Computed values

formula, symmetry, system, theory, remark, result, lab value
Cu3AgZn, C2/c, -, r2SCAN, -, average DOS within approximately ±0.2 eV of the Fermi level 0.267 states/eV per atom, -
C5FeSe5, C2/c, -, r²SCAN+rVV10, -, hole conductivity effective mass (directional harmonic mean) 1.168 mₑ, -
Ge2STe, Amm2, -, HSE06, -, theoretical bandgap energy 0.4 eV, -
NaCl-type YSe, -, +1.6% [001] uniaxial strain, M06-SX, -, average DOS within approximately ±0.2 eV of the Fermi level 0.402 states/eV per atom; mean Fermi velocity ⟨v_F⟩ 10.47 10⁵ m/s; E_strained − E_unstrained 3.286 meV atom⁻¹; uniaxial stress (tension positive) 2.971 GPa, -
C15H10O2, P-1, -, DD-r²SCANH, -, theoretical bandgap energy 3.5 eV, -
La3Cu4Sn4, I-43m, -, PET-OMat-S (machine-learned potential), -, polycrystalline longitudinal sound velocity 3.512 km/s; transverse elastic wave velocity in the polycrystal 1.490 km/s; elastic-constant Debye temperature T_D 174.9 K, -
BaGd2S3, C2/m, at the lattice parameters of BaGd2Se3, HISS, -, maximum site-projected spin moment 7.166 μB, -
Ti2Cu3, I4/mmm, shear strain of +1.5% between the [001] and [100] directions, HISS, -, theoretical bandgap energy 0.0 eV, -
HfZr2N, Immm, "+1.5% biaxial strain in the (001) plane, other dimensions held", PBEsol, -, average DOS within approximately ±0.2 eV of the Fermi level 0.577 states/eV per atom; mean Fermi velocity ⟨v_F⟩ 3.636 10⁵ m/s; E_strained − E_unstrained 8.829 meV atom⁻¹; avg. in-plane stress (+ = tension) 5.376 GPa, -
PbMnCdF6, P312, -, PBEsol, -, net magnetic moment μ 0.6 Bohr magnetons per atom, -
Mg3RuPd2InGa2, Amm2, -, PBEsol, -, bulk modulus K 101 GPa, -
Mg2MnN3, P-1, -, PBEsol, -, unit-cell parameter a 5.069 Å; b-axis lattice constant 5.311 Å; c-axis lattice parameter 5.901 Å; density 3.481 g/cm^3; average nearest-neighbor distance 1.845 Å; shortest N nearest-neighbour distance 1.680 Å, -
La8Sc2Sb2SeS3, C2/m, -, HSE06, -, atomic volume 30 Å³ per atom, -
BaGdS2, R-3m, -, PET-OMat-S (machine-learned potential), -, atomic volume 27 Å³ per atom, -
Cu2CdGeTe4, Ama2, at the lattice parameters of Cu2CdSiTe4, r2SCAN, -, theoretical bandgap energy 0.0 eV, -
Cs2Rb2KCuBi2, R-3m, -, M06-HF, -, theoretical E_g (direct) 4.819 eV, -
YNaPb2S4, P2/m, -, WC, -, effective mass of electrons 0.33 mₑ, -
marcasite FeS2, Pnnm, -, r2SCAN, -, longest Fe–neighbour distance in the first coordination sphere 2.248 Å, -
Hf2Ga3, P-1, -, PET-MAD-S 1.6 (machine-learned potential), without LO-TO splitting, highest optical phonon frequency at Γ 224 1/cm, -
Co3Cu7, C2/m, -, WC, doubtful: it includes the strain energy of another functional's geometry, E_form 0.2 eV atom⁻¹, -
Ta5C4N, R-3m, -, PET-OMat-S (machine-learned potential), -, bulk modulus K 308 GPa, -
B2 W0.5Mo0.5, -, "(001)-plane biaxial strain: +2%, cell clamped out of plane", optB88-vdW, -, lowest ω_opt(Γ) (< 0 if imaginary) 152.5 1/cm, -
BaCaAl4O8, Pm, -, PBEsol, -, theoretical E_g (direct) 4.477 eV, -
Ga2AlN3, P3m1, "(0001) biaxial strain, ε = +2%", PBE0, -, theoretical bandgap energy 4.3 eV, "Ga2AlN3 (alloy, P63mc): band gap = 4.09 eV (film, photoluminescence peak)"